DFT results

SrHfPd$_{2}$ (P4/mmm, no. 123) by MACE-MPA-0 (machine-learned potential) -> formation energy -0.64 eV per atom
Ni$_{2}$InSn$_{2}$ (Pmmn, no. 59) by DFT-PBEsol -> formation energy -0.18 eV per atom
Sr$_{3}$Fe$_{2}$PbO$_{9}$ (P-3m1, no. 164) by TM (remark: doubtful: it includes the strain energy of another functional's geometry) -> formation energy -1.98 eV per atom
Al5N3As2 (C2) by r2SCAN+D3(BJ) (remark: doubtful: it includes the strain energy of another functional's geometry) -> formation energy -0.95 eV per atom
Zr3Sc5Fe2Co6 (C2) by DFT-PBEsol (remark: doubtful: it relaxed to a cell whose proportions differ from the given one's by over 8%) -> formation energy -0.33 eV per atom
LaCoPdSb$_{2}$ (P4/nmm, no. 129) by DFT (r2SCAN) -> formation energy -0.78 eV per atom
SrYAu$_{2}$Al$_{2}$ (Pmn2$_{1}$, no. 31) by DFT (r2SCAN) -> formation energy -0.74 eV per atom
Zr2Cu3Al (Fmmm) by DFT-PBEsol -> formation energy -0.26 eV per atom
MgHf$_{2}$S$_{4}$ (C2/m, no. 12) by PET-OMat-S (machine-learned potential) -> formation energy -1.50 eV per atom
LiMgWPd$_{9}$ (I4/mmm, no. 139) by hybrid DFT (HSE06) -> formation energy -0.36 eV per atom
Nb$_{8}$Zn$_{2}$C$_{4}$AsP (Imm2, no. 44) by DFT-PBEsol -> formation energy -0.63 eV per atom
SnSbTe$_{3}$ (P2$_{1}$/m, no. 11) by r2SCAN+rVV10 -> formation energy -0.17 eV per atom
Ta$_{3}$V$_{2}$S$_{8}$ (C2/m, no. 12) by AM05 (remark: doubtful: it includes the strain energy of another functional's geometry) -> formation energy -1.00 eV per atom
In$_{2}$Ga$_{3}$PSb$_{4}$ (R3m, no. 160) by PET-OMat-S (machine-learned potential) -> formation energy -0.10 eV per atom
MnCrIr$_{6}$ (P-6m2, no. 187) by DFT (r2SCAN) -> formation energy -0.19 eV per atom
KTaO$_{3}$ (potassium tantalum oxide) (R-3, no. 148) by r2SCAN+rVV10 -> formation energy -2.91 eV per atom [measured: KTaO3 (perovskite, Pm-3m): formation enthalpy -1408 kJ/mol (powder, calorimetry)]
Sr$_{8}$RuIrO$_{12}$ (R-3, no. 148) by BLYP (remark: doubtful: it includes the strain energy of another functional's geometry) -> formation energy -2.44 eV per atom
HfH$_{2}$Se$_{2}$ (C2/m, no. 12) by hybrid DFT (HSE06) -> formation energy -0.92 eV per atom
Hf2ZrTiSe8 (C2/m), sheet, 1 layer by rev-vdW-DF2 (remark: doubtful: it includes the strain energy of another functional's geometry) -> formation energy -1.23 eV per atom
InAlO$_{3}$ (Pnma, no. 62) by DFT (r2SCAN) -> formation energy -2.53 eV per atom
Mn$_{5}$Cr$_{3}$Co$_{4}$Ge$_{4}$ (P-43m, no. 215) by DFT-PBEsol (remark: doubtful) -> formation energy -0.18 eV per atom
MgAg$_{2}$TeSe$_{4}$ (Imma, no. 74) by DFT (r2SCAN) (remark: doubtful: it includes the strain energy of another functional's geometry) -> formation energy -0.38 eV per atom
TlKS (Pnma) by WC (remark: doubtful: it includes the strain energy of another functional's geometry) -> formation energy -0.71 eV per atom
DyCd$_{2}$ (P6/mmm, no. 191) by DFT (r2SCAN) -> formation energy -0.37 eV per atom